orthorhombic Sc3RuC4 [Immm], -3% biaxial strain in the (001) plane / PBEsol / volume: 11 Å³/atom; vs measured: unstrained Sc3RuC4 (Immm): volume 11.51 Å³/atom (293 K, diffraction)